DFT results

With PET-OMat-S (machine-learned potential), we obtain for MgSe (P4₂/mnm) a wavenumber of the lowest-lying optical phonon at the Brillouin zone centre (negative if imaginary) of 27.59 cm⁻¹.
With HSEsol, we obtain for wolframite-type MgWO₄ a calculated energy band gap of 4.79 eV. In experiments on MgWO4 (P2/c), the band gap is 4.06 eV (wolframite, monoclinic).
Calculations on MgCu₂GeTe₄ (I-42m) ((001) in-plane biaxial strain of +3%) with MACE-MPA-0 (machine-learned potential) yield a wavenumber of the lowest-lying optical phonon at the Brillouin zone centre (negative if imaginary) of 49.86 cm⁻¹.
With DFT-PBEsol, we obtain for YNbO₄ (P2/c) (-1.2% [100] uniaxial strain) an E_strained − E_unstrained of 1.294 meV atom⁻¹ and a tension-positive uniaxial stress of -2.848 GPa.
With DFT-r2SCAN, we obtain for NaGaSiO₄ (I-4) a calculated minimum direct band gap of 5.084 eV.
Calculations on Hf2Ru6B (Fm-3m) (on the lattice of Nb2Ru6B) with HSE12 yield a calculated energy band gap of 0.00 eV.
With DFT-HSE06, we obtain for Pb3Si5 (Pmm2) an atomic volume of 26.5 Å3/atom.
Calculations on Ag₂CdI₄ (P-42m) with DFT-PBEsol yield an atomic volume of 36.1 Å3/atom.